DFT results

| compound | symmetry | case | measured | method | result |
|---|---|---|---|---|---|
| SnSb2Te4 | R-3m | P_Sb, 1 of 8 replaced | - | LAK | theoretical widest DOS gap near the Fermi level E_F 0.272 eV; theoretical E_gap (HOMO-LUMO) 0.272 eV |
| Cs2MgCl4 | I4/mmm | - | Cs2MgCl4 (Pnma): volume 34.72 Å³/atom (diffraction) | DFT-HSE06 | V/N 32 A^3/atom |